First-principles data

Task: estimate the r²SCAN result for BaZnIn (P-6m2, no. 187).
Answer: barium 5p occupation number per atom 6.0, band center ε_5p − E_F of occupied Ba states -13.88 eV, zinc 3d occupation number per atom 10, band center ε_3d − E_F of occupied Zn states -7.32 eV, indium 5s occupation number per atom 1.6 and band center ε_5s − E_F of occupied In states -5.21 eV

Q: What does r2SCAN+rVV10 give for C12H22O4 (P-1)?
A: The hole effective mass along a direction 17° from [11−1] is 29 m_0.

Q: What does r²SCAN give for NdNi2Sb2 (P4/nmm, no. 129) (remark: 4f levels left out)?
A: The theoretical VBM–CBM gap is 0.00 eV.

Q: What does HSE06 give for NiPtSi (Pnma, no. 62)?
A: The theoretical VBM–CBM gap is 0.00 eV.
In the lab, NiPtSi (P-62m) shows a band gap of 0 eV (metallic, no gap).